Calculations on cubic Mn₇FeCo₁₆Si₈ [#225] with r2SCAN yield a cell volume per atom of 11 Å³ per atom.
With r2SCAN, we obtain for orthorhombic Zn₄HfN₄ [#55] (spin-paired calculation) a cell volume per atom of 12 Å³ per atom.
Calculations on orthorhombic CrN [Pmmn] with PBEsol yield a cell volume per atom of 8 Å³ per atom. Experimentally, CrN (Fm-3m) has a volume of 8.92 Å³/atom (diffraction).
Calculations on triclinic Li₄NbO₅ [#2] with r2SCAN yield a cell volume per atom of 9 Å³ per atom.
Calculations on cubic ReN₂ [#227] with r2SCAN yield a cell volume per atom of 25 Å³ per atom.
With r2SCAN, we obtain for monoclinic Ti₂CrSn₄ [#12] a cell volume per atom of 23 Å³ per atom.
Calculations on monoclinic Cu₂FeGaS₄ [#4] with r2SCAN yield a cell volume per atom of 18 Å³ per atom.
With HSE06, we obtain for rhombohedral BaSnRuO₅ [#160] a cell volume per atom of 13 Å³ per atom.
Calculations on monoclinic Sc₂SiSe₅ [#12] with r²SCAN+rVV10 yield a cell volume per atom of 25 Å³ per atom.
Calculations on monoclinic In₂Se₃ [#8] with r²SCAN+rVV10 yield a cell volume per atom of 26 Å³ per atom. When In2Se3 (R-3m) is measured, the volume is 27.85 Å³/atom (diffraction).
With r2SCAN, we obtain for tetragonal Sr₅O₄ [#129] a cell volume per atom of 20 Å³ per atom.
Calculations on trigonal MnTiTe₂ [#164] with r2SCAN yield a cell volume per atom of 24 Å³ per atom.
With r2SCAN, we obtain for tetragonal Mn₂Ti₃N₅ [#129] a cell volume per atom of 10 Å³ per atom.
With r²SCAN+U, we obtain for triclinic LuMnO₂(BO₃) [#2] a cell volume per atom of 10 Å³ per atom.
With r²SCAN+U, we obtain for Sc2Ti3IrO12 [P2/c] a cell volume per atom of 11 Å³ per atom.
Calculations on AlTi3O6 [Cc] with r2SCAN yield a cell volume per atom of 10 Å³ per atom.
With r2SCAN, we obtain for tetragonal NbSiTe [#129] a cell volume per atom of 22 Å³ per atom.
With r2SCAN, we obtain for tetragonal Ba₂CuZrN₃ [#99] a cell volume per atom of 19 Å³ per atom.
Calculations on orthorhombic Ni₂HfO₃(O₂) [#58] with HSE06 yield a cell volume per atom of 10 Å³ per atom.
With r2SCAN, we obtain for hexagonal Sr₆Ge [#189] a cell volume per atom of 47 Å³ per atom.
With r2SCAN, we obtain for orthorhombic Ba₂GeS₄ [#62] a cell volume per atom of 28 Å³ per atom. Measurements on it find a volume of 26.92 Å³/atom (diffraction).
With r2SCAN, we obtain for tetragonal PbHf₃O₈ [#111] a cell volume per atom of 12 Å³ per atom.
With r2SCAN, we obtain for hexagonal Be₁₉N₁₂S [#194] a cell volume per atom of 7 Å³ per atom.
With r²SCAN+rVV10, we obtain for monoclinic Zn₄InP₅ [#11] a cell volume per atom of 20 Å³ per atom.